DFT results

DFT-PBE run on post-perovskite CaIrO3 finished: bulk elastic modulus = 159 GPa; vs experiment: bulk modulus 181 GPa (single crystal, single-crystal compression to 8 GPa)
DFT-r2SCAN run on NaPt6Zn5 (I4/mmm, #139) finished: bulk elastic modulus = 164 GPa
DFT-PBE run on ScAsO4 (P21/c, #14) finished: bulk elastic modulus = 177 GPa
DFT-r2SCAN run on Ru2BP (Pmn21) finished: bulk elastic modulus = 266 GPa
r2SCAN+rVV10 run on CsSb(PO4)2 (P-3, #147) finished: bulk elastic modulus = 36 GPa
DFT-r2SCAN run on Eu2ReC3H (Immm, #71) finished: bulk elastic modulus = 121 GPa
DFT-r2SCAN run on KTaO2(TeO3) (C2/m) finished: bulk elastic modulus = 31 GPa
DFT-r2SCAN run on 2H-LiNbSe2 (P63/mmc, #194) finished: bulk elastic modulus = 71 GPa
r2SCAN+rVV10 run on matlockite (PbClF) (P4/nmm) finished: bulk elastic modulus = 60 GPa
r2SCAN+rVV10 run on CaCd2As2 (P-3m1, #164) finished: bulk elastic modulus = 58 GPa
DFT-r2SCAN run on GdAu2Sn (Fm-3m, #225) finished: bulk elastic modulus = 96 GPa
DFT-r2SCAN run on Cs2NaCeF6 (Fm-3m) finished: bulk elastic modulus = 36 GPa